Simulation summary

With DFT (PBE), we obtain for InAl3As4 in P-43m, cubic (uniaxially strained by +2.25% along [001]) a crystal density of 4.099 g/cm3, a mean nearest-neighbour distance of 2.519 Å, a minimum first-shell distance around In of 2.644 Å, a longest In bond length in the first coordination shell of 2.644 Å and an average transverse strain of -0.709 %.
With rev-vdW-DF2, we obtain for In2PCl in P-6m2 a crystal density of 3.624 g/cm3, a mean nearest-neighbour distance of 2.666 Å, a lattice constant a of 4.181 Å, a lattice constant c of 17.92 Å and a mean bond length between the In site and its 3 nearest neighbours of 2.666 Å.
Calculations on GeSc2S4 in I-4m2 with DFT (PBEsol) yield a crystal density of 3.470 g/cm3, a mean nearest-neighbour distance of 2.535 Å, a lattice constant a of 5.188 Å, a lattice constant c of 10.34 Å and a mean bond length between the Sc site and its 6 nearest neighbours of 2.572 Å.
Calculations on CaMgOS in Cm, monoclinic with DFT (PBEsol) (remark: doubtful: the cells may differ in a second way, such as a distortion that only some of them made, so their differences needn't come from the stated change) yield a crystal density of 2.531 g/cm3, a mean nearest-neighbour distance of 2.157 Å, a lattice constant a of 12.16 Å, a lattice constant b of 7.519 Å, a lattice constant c of 8.806 Å and a β (conventional cell) of 132.8 °.
Calculations on Mn2Co3Ni3 in P4mm, tetragonal with DFT (PBE) yield a crystal density of 8.610 g/cm3, a mean nearest-neighbour distance of 2.494 Å, a lattice constant a of 3.549 Å, a lattice constant c of 7.086 Å and a mean bond length between the Mn site and its 12 nearest neighbours of 2.508 Å.
With DFT (PBE), we obtain for TlHg3O2 in Pmma, orthorhombic a crystal density of 8.298 g/cm3, a mean nearest-neighbour distance of 2.282 Å, a lattice constant a of 8.076 Å, a lattice constant b of 6.437 Å, a lattice constant c of 6.453 Å and a mean bond length between the Tl site and its 2 nearest neighbours of 2.156 Å.
Calculations on Nb2ZrGeO8 in Pmm2, orthorhombic with DFT (PBEsol) yield a crystal density of 6.212 g/cm3, a mean nearest-neighbour distance of 1.998 Å, a lattice constant a of 3.484 Å, a lattice constant b of 3.531 Å, a lattice constant c of 10.38 Å and a mean bond length between the Ge site and its 4 nearest neighbours of 2.024 Å.
With DFT (PBEsol), we obtain for rutile MoO2 a crystal density of 6.295 g/cm3, a mean nearest-neighbour distance of 1.992 Å, a lattice constant a of 4.620 Å, a lattice constant c of 3.163 Å and a mean bond length between the Mo site and its 6 nearest neighbours of 2.018 Å. As measured, it has a = 4.847, c = 2.814 Å (diffraction). As measured, MoO2 (monoclinic, P21/c) has a density of 6.34 g/cm³.
Calculations on Pb3Zr2SnO9 in P4mm, tetragonal with DFT (PBEsol) (remark: doubtful) yield a crystal density of 8.333 g/cm3 and a lattice constant c of 12.53 Å.
Calculations on Co4TiZrSi4 in C2/m, monoclinic with DFT (PBEsol) yield a crystal density of 6.277 g/cm3, a mean nearest-neighbour distance of 2.328 Å, a lattice constant a of 10.27 Å, a lattice constant b of 3.669 Å, a lattice constant c of 7.320 Å and a β (conventional cell) of 110.8 °.
Calculations on ZnVAsO6 in Cm, monoclinic with DFT (r2SCAN) yield a crystal density of 4.449 g/cm3, a mean nearest-neighbour distance of 1.732 Å, a lattice constant a of 9.361 Å, a lattice constant b of 3.617 Å, a lattice constant c of 6.504 Å and a β (conventional cell) of 103.2 °.
With DFT (PBE), we obtain for Fe2CoGa in P4/mmm a crystal density of 8.296 g/cm3, a mean nearest-neighbour distance of 2.534 Å, a lattice constant a of 3.583 Å, a lattice constant c of 3.747 Å and a mean bond length between the Ga site and its 12 nearest neighbours of 2.573 Å.
With DFT (PBEsol), we obtain for PdAu2In3 in P3m1, trigonal a crystal density of 11.16 g/cm3, a mean nearest-neighbour distance of 2.741 Å, a lattice constant a of 3.523 Å, a lattice constant c of 11.69 Å and a mean bond length between the Pd site and its 6 nearest neighbours of 2.692 Å.
With DFT-LDA, we obtain for In in I4/mmm a crystal density of 7.715 g/cm3 and a mean nearest-neighbour distance of 3.238 Å. Measurements on In (I4/mmm) find a density of 7.3 g/cm³ (face-centred tetragonal, 293 K).
With DFT (PBE), we obtain for WO2 in P2_1/c, monoclinic a crystal density of 11.73 g/cm3, a mean nearest-neighbour distance of 2.038 Å, a lattice constant a of 4.844 Å, a lattice constant b of 4.558 Å, a lattice constant c of 5.744 Å and a β (conventional cell) of 105.5 °. Experiment gives it a density of 10.82 g/cm³ (MoO2 type, monoclinic, X-ray) and a = 4.86, c = 2.77 Å (distorted rutile, rutile-type subcell of distorted form, on the paper's own axes).
With rev-vdW-DF2, we obtain for Ti2Si3C3Sn2 in R3m, rhombohedral a crystal density of 4.899 g/cm3, a mean nearest-neighbour distance of 2.149 Å, a lattice constant a of 3.146 Å, a lattice constant c of 53.80 Å and a mean radius of the first coordination shell around the titanium site of 2.969 Å.